| Compound | Space group | System | expt. | Functional | Remark | Result |
|---|---|---|---|---|---|---|
| InPO4 | Cmmm | - | InPO4 (orthorhombic, Cmcm): band gap 4.5 eV | PBEsol+D3(BJ) | - | calculated band gap 1.05 eV |
| intermetallic Zr2VTa | R-3m | - | - | DFT-r2SCAN | not the ground state | net spin moment 0.01 μB per atom |
| Mg2Zn3STe4 | R3m | - | - | PBEsol+U | - | hole conductivity effective mass (directional harmonic mean) 0.314 m_e |
| strontium oxide SrO2 | Immm | - | SrO2 (I4/mmm): volume 13.76 Å³/atom (diffraction) | DFT-HSE06 | - | cell volume per atom 15.2 Å³/atom |
| MoPtS2Te2 | P3m1 | - | - | r2SCAN+rVV10 | - | density of electronic states g(E) within roughly 0.2 eV on either side of the Fermi level 0.493 states/eV per atom; spin polarization P close to the Fermi level 61.49 %; highest spin magnetic moment among all atomic sites 2.003 μ_B |
| LaAs2O4Br | P4/mmm | - | - | DFT-HSE06 | - | formation energy from the elements -1.60 eV/atom |
| intermetallic RuAgCu2 | Pmm2 | - | - | DFT-HSE06 | - | formation energy from the elements 0.37 eV/atom |
| intermetallic TaW5Li4 | Cmmm | - | - | DFT-PBEsol | - | formation energy from the elements 0.57 eV/atom |
| Lu2O2Te | P-3m1 | +1% biaxial strain in the (10-10) plane, other dimensions held | - | DFT-PBEsol | - | strain-induced change in total energy 2.861 meV per atom; mean in-plane normal stress in the tension-positive convention 2.574 GPa |
| intermetallic Sr2AgAl | P4/mmm | - | - | DFT (LDA) | - | Fermi-surface average of vF 3.896 10⁵ m/s |
| scandium palladium antimonide ScPd2Sb | I4/mmm | - | - | DFT-r2SCAN | - | ρ 8.902 g cm⁻³; mean nearest-neighbour distance 2.876 Å; a-axis length 4.316 Å; unit-cell parameter c 7.602 Å; average Pd-site bond length (12 nearest neighbors) 2.934 Å |
| In4N3As | P3m1 | -3.6% uniaxial strain along [0001], other dimensions held | - | HISS | - | calculated band gap 0.00 eV |